First-principles data

According to r²SCAN+rVV10, CdAg₂GeTe₄ (space group I4̄, no. 82) has a κph,a (300 K, r2SCAN BTE) of 0.84 W m⁻¹ K⁻¹, a BTE-calculated b-direction phonon thermal conductivity κph at 300 K in r2SCAN of 0.84 W m⁻¹ K⁻¹, a c-axis κ_lat at 300 K from first-principles Boltzmann transport (r²SCAN) of 0.78 W m⁻¹ K⁻¹, a r2SCAN BTE mean free path Λ50 at 50% thermal conductivity accumulation at 300 K of 30.7 nm, a mean κ_lat at 300 K with no phonon–isotope scattering (r2SCAN phonon BTE) of 0.83 W m⁻¹ K⁻¹ and a relative weight of four-phonon processes in the scattering of heat-conducting phonons at 300 K (r2SCAN Boltzmann transport) of 30.0 %.

At the DFT (r2SCAN) level, orthorhombic lanthanum scandate shows a κph,a (300 K, r2SCAN BTE) of 4.71 W m⁻¹ K⁻¹, a BTE-calculated b-direction phonon thermal conductivity κph at 300 K in r2SCAN of 5.17 W m⁻¹ K⁻¹, a c-axis κ_lat at 300 K from first-principles Boltzmann transport (r²SCAN) of 5.51 W m⁻¹ K⁻¹, a r2SCAN BTE mean free path Λ50 at 50% thermal conductivity accumulation at 300 K of 70.5 nm, a mean κ_lat at 300 K with no phonon–isotope scattering (r2SCAN phonon BTE) of 5.14 W m⁻¹ K⁻¹ and a relative weight of four-phonon processes in the scattering of heat-conducting phonons at 300 K (r2SCAN Boltzmann transport) of 7.6 %.

According to DFT (r2SCAN), Li2CdO2 (space group P-3m1) has a κph,a (300 K, r2SCAN BTE) of 7.22 W m⁻¹ K⁻¹, a BTE-calculated b-direction phonon thermal conductivity κph at 300 K in r2SCAN of 7.22 W m⁻¹ K⁻¹, a c-axis κ_lat at 300 K from first-principles Boltzmann transport (r²SCAN) of 5.49 W m⁻¹ K⁻¹, a r2SCAN BTE mean free path Λ50 at 50% thermal conductivity accumulation at 300 K of 32.9 nm, a mean κ_lat at 300 K with no phonon–isotope scattering (r2SCAN phonon BTE) of 6.73 W m⁻¹ K⁻¹ and a relative weight of four-phonon processes in the scattering of heat-conducting phonons at 300 K (r2SCAN Boltzmann transport) of 6.6 %.

At the DFT (r2SCAN) level, the mercury cadmium oxide HgCd₃O₄ (space group Pmn2₁, no. 31) (remark: without scattering by electrons) shows a κph,a (300 K, r2SCAN BTE) of 1.65 W m⁻¹ K⁻¹, a BTE-calculated b-direction phonon thermal conductivity κph at 300 K in r2SCAN of 1.50 W m⁻¹ K⁻¹, a c-axis κ_lat at 300 K from first-principles Boltzmann transport (r²SCAN) of 2.29 W m⁻¹ K⁻¹, a mean κ_lat at 300 K with no phonon–isotope scattering (r2SCAN phonon BTE) of 1.83 W m⁻¹ K⁻¹ and a r2SCAN-BTE phonon thermal conductivity at 300 K, maximised over all directions of 2.29 W m⁻¹ K⁻¹.

According to DFT (r2SCAN), coesite (silica) has a κph,a (300 K, r2SCAN BTE) of 9.39 W m⁻¹ K⁻¹, a BTE-calculated b-direction phonon thermal conductivity κph at 300 K in r2SCAN of 6.96 W m⁻¹ K⁻¹, a c-axis κ_lat at 300 K from first-principles Boltzmann transport (r²SCAN) of 9.23 W m⁻¹ K⁻¹, a r2SCAN BTE mean free path Λ50 at 50% thermal conductivity accumulation at 300 K of 46.2 nm, a mean κ_lat at 300 K with no phonon–isotope scattering (r2SCAN phonon BTE) of 9.06 W m⁻¹ K⁻¹ and a relative weight of four-phonon processes in the scattering of heat-conducting phonons at 300 K (r2SCAN Boltzmann transport) of 15.0 %. Experimentally, SiO2 (P3221) has a thermal conductivity of 6.21 W/(m K) (in the basal plane, 300 K, TPRC recommended value from measurements). Experimentally, SiO2 (quartz, P3121) has a thermal conductivity of 12 W/(m K) (along c, normal conditions).

According to DFT (r2SCAN), ZrGe₂O₆ (space group P3̄1m, no. 162) has a κph,a (300 K, r2SCAN BTE) of 17.74 W m⁻¹ K⁻¹, a BTE-calculated b-direction phonon thermal conductivity κph at 300 K in r2SCAN of 17.74 W m⁻¹ K⁻¹, a c-axis κ_lat at 300 K from first-principles Boltzmann transport (r²SCAN) of 15.90 W m⁻¹ K⁻¹, a r2SCAN BTE mean free path Λ50 at 50% thermal conductivity accumulation at 300 K of 53.9 nm, a mean κ_lat at 300 K with no phonon–isotope scattering (r2SCAN phonon BTE) of 17.55 W m⁻¹ K⁻¹ and a relative weight of four-phonon processes in the scattering of heat-conducting phonons at 300 K (r2SCAN Boltzmann transport) of 2.3 %.

According to DFT (r2SCAN), MnH₆C₂P₂O₆ (space group P1̄, no. 2) (remark: without scattering by spins) has a κph,a (300 K, r2SCAN BTE) of 2.02 W m⁻¹ K⁻¹, a BTE-calculated b-direction phonon thermal conductivity κph at 300 K in r2SCAN of 2.28 W m⁻¹ K⁻¹, a c-axis κ_lat at 300 K from first-principles Boltzmann transport (r²SCAN) of 1.67 W m⁻¹ K⁻¹, a mean κ_lat at 300 K with no phonon–isotope scattering (r2SCAN phonon BTE) of 2.06 W m⁻¹ K⁻¹ and a r2SCAN-BTE phonon thermal conductivity at 300 K, maximised over all directions of 2.65 W m⁻¹ K⁻¹.

At the DFT (r2SCAN) level, the aluminum titanium oxide Al₄TiO₈ (space group C2/m, no. 12) shows a κph,a (300 K, r2SCAN BTE) of 10.81 W m⁻¹ K⁻¹, a BTE-calculated b-direction phonon thermal conductivity κph at 300 K in r2SCAN of 30.54 W m⁻¹ K⁻¹, a c-axis κ_lat at 300 K from first-principles Boltzmann transport (r²SCAN) of 14.16 W m⁻¹ K⁻¹, a r2SCAN BTE mean free path Λ50 at 50% thermal conductivity accumulation at 300 K of 33.5 nm, a mean κ_lat at 300 K with no phonon–isotope scattering (r2SCAN phonon BTE) of 18.87 W m⁻¹ K⁻¹ and a relative weight of four-phonon processes in the scattering of heat-conducting phonons at 300 K (r2SCAN Boltzmann transport) of 5.9 %.

At the r²SCAN+rVV10 level, Cd3BeS4 (space group I-42m) shows a κph,a (300 K, r2SCAN BTE) of 6.33 W m⁻¹ K⁻¹, a BTE-calculated b-direction phonon thermal conductivity κph at 300 K in r2SCAN of 6.33 W m⁻¹ K⁻¹, a c-axis κ_lat at 300 K from first-principles Boltzmann transport (r²SCAN) of 5.60 W m⁻¹ K⁻¹, a r2SCAN BTE mean free path Λ50 at 50% thermal conductivity accumulation at 300 K of 140.3 nm, a mean κ_lat at 300 K with no phonon–isotope scattering (r2SCAN phonon BTE) of 6.26 W m⁻¹ K⁻¹ and a relative weight of four-phonon processes in the scattering of heat-conducting phonons at 300 K (r2SCAN Boltzmann transport) of 15.9 %.

According to DFT (r2SCAN), GeSi₃O₈ (space group P3₂21, no. 154) has a κph,a (300 K, r2SCAN BTE) of 3.38 W m⁻¹ K⁻¹, a BTE-calculated b-direction phonon thermal conductivity κph at 300 K in r2SCAN of 3.38 W m⁻¹ K⁻¹, a c-axis κ_lat at 300 K from first-principles Boltzmann transport (r²SCAN) of 7.90 W m⁻¹ K⁻¹, a r2SCAN BTE mean free path Λ50 at 50% thermal conductivity accumulation at 300 K of 42.9 nm, a mean κ_lat at 300 K with no phonon–isotope scattering (r2SCAN phonon BTE) of 4.95 W m⁻¹ K⁻¹ and a relative weight of four-phonon processes in the scattering of heat-conducting phonons at 300 K (r2SCAN Boltzmann transport) of 28.0 %.

According to DFT (r2SCAN), bridgmanite (magnesium metasilicate) (space group Pnma, no. 62) has a κph,a (300 K, r2SCAN BTE) of 15.04 W m⁻¹ K⁻¹, a BTE-calculated b-direction phonon thermal conductivity κph at 300 K in r2SCAN of 16.04 W m⁻¹ K⁻¹, a c-axis κ_lat at 300 K from first-principles Boltzmann transport (r²SCAN) of 16.19 W m⁻¹ K⁻¹, a r2SCAN BTE mean free path Λ50 at 50% thermal conductivity accumulation at 300 K of 50.8 nm, a mean κ_lat at 300 K with no phonon–isotope scattering (r2SCAN phonon BTE) of 16.03 W m⁻¹ K⁻¹ and a relative weight of four-phonon processes in the scattering of heat-conducting phonons at 300 K (r2SCAN Boltzmann transport) of 7.2 %. Experimentally, MgSiO3 (Pnma) has a thermal conductivity of 5.1 W/(m K) (perovskite, 300 K, dense body) and a thermal conductivity of 5.1 W/(m K) (perovskite, polycrystal, 298 K, thermal diffusivity).

At the DFT (r2SCAN) level, Cu₂AgSbS₄ (space group I4̄2m, no. 121) (remark: without scattering by electrons) shows a κph,a (300 K, r2SCAN BTE) of 1.65 W m⁻¹ K⁻¹, a BTE-calculated b-direction phonon thermal conductivity κph at 300 K in r2SCAN of 1.65 W m⁻¹ K⁻¹, a c-axis κ_lat at 300 K from first-principles Boltzmann transport (r²SCAN) of 1.27 W m⁻¹ K⁻¹, a mean κ_lat at 300 K with no phonon–isotope scattering (r2SCAN phonon BTE) of 1.53 W m⁻¹ K⁻¹ and a r2SCAN-BTE phonon thermal conductivity at 300 K, maximised over all directions of 1.65 W m⁻¹ K⁻¹.

At the DFT (r2SCAN) level, Bi2O2(SO4) (space group C2/c) shows a κph,a (300 K, r2SCAN BTE) of 0.96 W m⁻¹ K⁻¹, a BTE-calculated b-direction phonon thermal conductivity κph at 300 K in r2SCAN of 1.24 W m⁻¹ K⁻¹, a c-axis κ_lat at 300 K from first-principles Boltzmann transport (r²SCAN) of 1.73 W m⁻¹ K⁻¹, a r2SCAN BTE mean free path Λ50 at 50% thermal conductivity accumulation at 300 K of 2.2 nm, a mean κ_lat at 300 K with no phonon–isotope scattering (r2SCAN phonon BTE) of 1.29 W m⁻¹ K⁻¹ and a relative weight of four-phonon processes in the scattering of heat-conducting phonons at 300 K (r2SCAN Boltzmann transport) of 16.9 %.

At the DFT (r2SCAN) level, GaCu₂BSe₄ (space group I4̄, no. 82) shows a κph,a (300 K, r2SCAN BTE) of 5.17 W m⁻¹ K⁻¹, a BTE-calculated b-direction phonon thermal conductivity κph at 300 K in r2SCAN of 5.17 W m⁻¹ K⁻¹, a c-axis κ_lat at 300 K from first-principles Boltzmann transport (r²SCAN) of 5.65 W m⁻¹ K⁻¹, a r2SCAN BTE mean free path Λ50 at 50% thermal conductivity accumulation at 300 K of 117.0 nm, a mean κ_lat at 300 K with no phonon–isotope scattering (r2SCAN phonon BTE) of 5.42 W m⁻¹ K⁻¹ and a relative weight of four-phonon processes in the scattering of heat-conducting phonons at 300 K (r2SCAN Boltzmann transport) of 9.0 %.

According to DFT (r2SCAN), zinc-blende gallium phosphide has a κph,a (300 K, r2SCAN BTE) of 102.06 W m⁻¹ K⁻¹, a BTE-calculated b-direction phonon thermal conductivity κph at 300 K in r2SCAN of 102.06 W m⁻¹ K⁻¹, a c-axis κ_lat at 300 K from first-principles Boltzmann transport (r²SCAN) of 102.06 W m⁻¹ K⁻¹, a r2SCAN BTE mean free path Λ50 at 50% thermal conductivity accumulation at 300 K of 726.5 nm, a mean κ_lat at 300 K with no phonon–isotope scattering (r2SCAN phonon BTE) of 112.95 W m⁻¹ K⁻¹ and a relative weight of four-phonon processes in the scattering of heat-conducting phonons at 300 K (r2SCAN Boltzmann transport) of 14.8 %. In the lab, it shows a thermal conductivity of 0.8 W/(cm K) (zincblende, 300 K) and a thermal conductivity of 77 W/(m K) (300 K, handbook value).

At the DFT (r2SCAN) level, the gallium aluminum nitride GaAl₃N₄ (space group Pm, no. 6) shows a κph,a (300 K, r2SCAN BTE) of 123.19 W m⁻¹ K⁻¹, a BTE-calculated b-direction phonon thermal conductivity κph at 300 K in r2SCAN of 174.74 W m⁻¹ K⁻¹, a c-axis κ_lat at 300 K from first-principles Boltzmann transport (r²SCAN) of 130.70 W m⁻¹ K⁻¹, a r2SCAN BTE mean free path Λ50 at 50% thermal conductivity accumulation at 300 K of 519.1 nm, a mean κ_lat at 300 K with no phonon–isotope scattering (r2SCAN phonon BTE) of 148.45 W m⁻¹ K⁻¹ and a relative weight of four-phonon processes in the scattering of heat-conducting phonons at 300 K (r2SCAN Boltzmann transport) of 2.0 %.